## Au5Sn (C2/m, no. 12)
mTASK results
calculated band-gap energy: 0.0 eV
observed: Au5Sn (R32): band gap 0 eV (a metal, no gap)

## monoclinic V6C5(1 1 0) (C2/m, no. 12), 8.4 Å film
GGA-PBEsol results
specific surface energy: 3.3 J/m^2

## MgTl2SiTe4 (I-42m), (100) surface, 8.3 Å film
r2SCAN+SOC results
electron affinity (EA): 4.7 eV

## La4Sc(1 1 0) (I4/mmm, no. 139), 10.2 Å film
HSE results
DOS within ~0.2 eV of EF: 1.209 states/eV per atom

## Ti5WGe2Si2 (Cmmm, no. 65)
r²SCAN results
formation energy per atom: -0.4 eV/atom

## TaNb2WP4 (Pmm2, no. 25), Hf substitutional on Nb (HfNb) (site 2 of 2), 1 in 8
r2SCAN+SOC results
DOS within ~0.4 eV of EF: 0.298 states/eV per atom

## PuSF (P4/nmm)
GGA-PBEsol results
remark: doubtful
DOS within ~0.4 eV of EF: 1.664 states/eV per atom
near-EF spin polarization: 100 %

## Ag2GeS3 (Cmc21, no. 36)
DD-r2SCANH results
E_onset (α = 10 μm⁻¹): 2.569 eV
R at 589 nm: 24.71 %
real part of the complex refractive index at 589 nm: 2.969
k at 589 nm: 0.149
real part of the complex refractive index at 193 nm: 2.276
k at 193 nm: 1.457

## Zn3S2Te(10-10) (P63mc, no. 186), 3.4 Å film
r2SCAN+D3(BJ)+SOC results
remark: doubtful: it includes the strain energy of another functional's geometry
specific surface energy: 0.6 J/m^2

## Mo2Pt4Ni3 (C2/m, no. 12)
MACE-MPA-0 (machine-learned potential) results
volume per atom: 14 Å^3/atom

## W3VS7Se (Pm, no. 6), neutral S monovacancy (v_S) (site 4 of 7), 24-atom cell, from the pure elements
TM results
remark: doubtful: it includes the strain energy of another functional's geometry
formation energy E_f: 3.5 eV

## Nb4Mo3Cr (P4/mmm)
HSE12 results
DOS within ~0.2 eV of EF: 0.541 states/eV per atom

## ordered Hf0.5Zr0.5SnS4 (I-4m2, no. 119)
r2SCAN+D3(BJ)-ATM results
volume per atom: 23 Å^3/atom

## YInO3 (P63cm), Gd substituting for Y (site 2 of 2), 1 in 6
r²SCAN results
calculated widest DOS gap near the Fermi level EF: 2.548 eV
calculated energy gap between occupied and unoccupied states: 2.548 eV
observed: undoped YInO3 (P63cm): band gap 3.8 eV (powder, diffuse reflectance edge)

## Mg8YAg4 (C2/m, no. 12)
r2SCAN+rVV10 results
DOS within ~0.4 eV of EF: 0.464 states/eV per atom

## ordered In0.75Ga0.25N (P-4m2, no. 115), neutral N self-interstitial (N_i), 32-atom cell
r2SCAN+rVV10 results
total spin moment per cell: 1.074 Bohr magnetons
maximum site-projected spin moment: 0.274 Bohr magnetons

## MgYPd2 (P4/mmm), neutral Y vacancy, 32-atom cell
r²SCAN results
DOS within ~0.4 eV of EF: 0.412 states/eV per atom

## ScNiSn, (100) film, about 10 Å thick, with Si for the outermost Sn
HSE results
work function: 4.4 eV

## B19 VPt(0 0 1), 19.0 Å film
r2SCAN+SOC results
DOS within ~0.2 eV of EF: 1.052 states/eV per atom

## orthorhombic LuFeO3(1 0 0) (Pnma, no. 62), 5.5 Å film
HSE results
E_vac − E_VBM: 5.9 eV

## TiSn3S8 (P3m1), As substituting for S (site 6 of 8), 1 in 24
MS0 results
remark: doubtful: the moment doesn't fit the electron count, so bands are partly filled on this k-mesh
total spin moment per cell: 0.751 Bohr magnetons
maximum site-projected spin moment: 0.170 Bohr magnetons

## plumboselite (Pb3SeO5), Sb substitutional on Se (SbSe), 1 in 4
HSE results
remark: doubtful: it includes the strain energy of another functional's geometry
ΔE_sub: 0.5 eV

## Zr4PdPt3In8 (I4/mmm, no. 139)
r²SCAN results
volume per atom: 20 Å^3/atom

## MgNi3 (P63/mmc), (10-10) surface, 8.9 Å film
HSE results
remark: doubtful
work function: 3.8 eV

## delta′-NbN (P63/mmc), As substituting for N, 1 in 18
HSE results
DOS within ~0.4 eV of EF: 0.171 states/eV per atom

## Ba3Mg2 (P4/mmm), (101) surface, 12.6 Å film
HSE results
calculated band-gap energy: 0.0 eV

## antiperovskite La3AlN (Pm-3m, no. 221), Ge substitutional on Al (GeAl), 1 in 8
MS-PBEl results
DOS within ~0.4 eV of EF: 0.520 states/eV per atom

## Ba2Ca2SbBiS(1 0 0) (I4mm, no. 107), 7.8 Å film
GGA-PBEsol results
calculated band-gap energy: 0.0 eV

## hexagonal CsVCl3 (P63/mmc), (11-20) surface, 10.8 Å film
HSE results
remark: not the ground state
electron affinity (EA): 2.0 eV

## LaAl2C2 (P-3m1, no. 164), neutral C monovacancy (VC), 30-atom cell, from the pure elements
r²SCAN results
formation energy E_f: 2.0 eV

## ZrTa2Nb3(1 1 0) (P4/mmm, no. 123), 9.3 Å film
HSEsol results
remark: doubtful: it includes the strain energy of another functional's geometry
specific surface energy: 2.3 J/m^2

## La2Pd3InSn4 (P-4m2, no. 115), neutral Sn monovacancy (VSn) (site 3 of 3), 30-atom cell, from the pure elements
HSE results
remark: doubtful: it includes the strain energy of another functional's geometry
formation energy E_f: 1.2 eV